As measured, NaBF4 (Cmcm) has a volume of 12.11 Å³/atom (diffraction). Calculations on ferruccite (NaBF4) (Cmcm) with r2SCAN yield a volume per atom of 12 Å^3/atom.

Experimentally, In4(P2S6)3 (P21/c) has a volume of 22.39 Å³/atom (diffraction). With HSEsol, we obtain for In4(P2S6)3 (P21/c) a volume per atom of 23 Å^3/atom.

Experimentally, Bi2MoO6 (Pca21) has a volume of 13.59 Å³/atom (diffraction). With r2SCAN, we obtain for high-temperature monoclinic Bi2MoO6 a volume per atom of 15 Å^3/atom.

Experimentally, CsCl (Pm-3m) has a volume of 34.84 Å³/atom (diffraction). Calculations on alpha-CsCl (Pm-3m) with HSEsol yield a volume per atom of 34 Å^3/atom.

Experiment gives ThS (Fm-3m) a volume of 22.80 Å³/atom (diffraction). With HSE06, we obtain for rock-salt ThS a volume per atom of 23 Å^3/atom.

Measurements on VOCl (Pmmn) find a volume of 16.44 Å³/atom (diffraction). Calculations on VOCl (Pmmn) with r2SCAN yield a volume per atom of 17 Å^3/atom.

With LDA, we obtain for SrCu2O2 (I41/amd) a volume per atom of 14 Å^3/atom.

With r2SCAN, at 300 K with vibrations, we obtain for Cr2GaC (chromium gallium carbide) (P63/mmc) a volume per atom of 12 Å^3/atom.

When PbBrF (P4/nmm) is measured, the volume is 22.10 Å³/atom (diffraction). With AM05, we obtain for PbBrF (P4/nmm) a volume per atom of 22 Å^3/atom.

Measurements on CaTiO3 (Pnma) find a volume of 11.17 Å³/atom (298 K, diffraction). Calculations on cubic CaTiO3 (Pm-3m) with revPBE yield a volume per atom of 12 Å^3/atom.

In the lab, NaBrO3 (P213) shows a volume of 15.09 Å³/atom (diffraction). Calculations on NaBrO3 (P213) with r2SCAN yield a volume per atom of 15 Å^3/atom.

Measurements on HfN (Fm-3m) find a volume of 11.53 Å³/atom (diffraction). Calculations on δ-HfN with r2SCAN-L yield a volume per atom of 12 Å^3/atom.

When Mn2O3 (Pbca) is measured, the volume is 10.44 Å³/atom (diffraction). With r2SCAN0, we obtain for Mn2O3 (Pbca) a volume per atom of 10 Å^3/atom.

Calculations on D022 VAl3 with r2SCAN0 yield a volume per atom of 14 Å^3/atom.

In experiments on Fe2CoGa (Fm-3m), the volume is 11.99 Å³/atom (diffraction). With PBEsol, we obtain for inverse Heusler Fe2CoGa a volume per atom of 11 Å^3/atom.

When CsSnI3 (Pnma) is measured, the volume is 43.59 Å³/atom (300 K, diffraction). Calculations on CsSnI3 (cesium tin iodide) (Pnma) with MS2 (remark: it relaxed far from the starting structure) yield a volume per atom of 47 Å^3/atom.

Measurements on Ca2Fe2O5 (Pnma) find a volume of 12.40 Å³/atom (diffraction). With BLYP, we obtain for brownmillerite Ca2Fe2O5 a volume per atom of 13 Å^3/atom.

Calculations on LiSrAlF6 (lithium strontium aluminum fluoride) (P-31c) with PBEsol yield a volume per atom of 13 Å^3/atom.

As measured, TeO2 (P41212) has a volume of 14.66 Å³/atom (diffraction). With RPBE, we obtain for alpha-TeO2 (P41212) a volume per atom of 18 Å^3/atom.

When CdTeO3 (Pnma) is measured, the volume is 14.95 Å³/atom (293 K, diffraction). Calculations on beta-CdTeO3 with HSE06+D3 yield a volume per atom of 14 Å^3/atom.

In experiments on CsGdZnTe3 (Cmcm), the volume is 35.98 Å³/atom (153 K, diffraction). Calculations on CsGdZnTe3 (Cmcm) with r2SCAN0 yield a volume per atom of 37 Å^3/atom.

Experimentally, AgPd(IO3)3 (P-1) has a volume of 15.61 Å³/atom (173 K, diffraction). Calculations on AgPd(IO3)3 (P-1) with r2SCAN yield a volume per atom of 16 Å^3/atom.

Experiment gives CuSO4 (Pnma) a volume of 11.27 Å³/atom (100 K, diffraction). With HSE06, we obtain for CuSO4 (Pnma) a volume per atom of 12 Å^3/atom.

Experimentally, HoPt2 (Fd-3m) has a volume of 18.23 Å³/atom (diffraction). Calculations on cubic Laves phase HoPt2 with vdW-DF3-opt2 yield a volume per atom of 18 Å^3/atom.

In experiments on SiAs2 (Pa-3), the volume is 18.21 Å³/atom (diffraction). Calculations on pyrite-type SiAs2 with B3LYP yield a volume per atom of 19 Å^3/atom.

With HSE06+D3, we obtain for LaCuOTe (P4/nmm) a volume per atom of 19 Å^3/atom.

Measurements on SrSeO4 (P21/c) find a volume of 14.52 Å³/atom (diffraction). Calculations on SrSeO4 (P21/c) with HSE06 yield a volume per atom of 15 Å^3/atom.

Experiment gives Zn2Mo3O8 (P63mc) a volume of 11.00 Å³/atom (18 K, diffraction). Calculations on Zn2Mo3O8 (P63mc) with r2SCAN yield a volume per atom of 11 Å^3/atom.

Calculations on ThCr2Si2-type BaPd2As2 with r2SCAN0 yield a volume per atom of 21 Å^3/atom.

Experiment gives Pd3P2S8 (P-3m1) a volume of 22.54 Å³/atom (diffraction). With RPBE, we obtain for Pd3P2S8 (P-3m1) (remark: it relaxed far from the starting structure) a volume per atom of 40 Å^3/atom.

Experimentally, Cs2HgSn3Se8 (P212121) has a volume of 33.20 Å³/atom (293 K, diffraction). Calculations on Cs2HgSn3Se8 (P212121) with rev-vdW-DF2 yield a volume per atom of 33 Å^3/atom.

Measurements on CaZrO3 (Pm-3m) find a volume of 12.99 Å³/atom (diffraction). Calculations on cubic CaZrO3 with PBEsol yield a volume per atom of 14 Å^3/atom.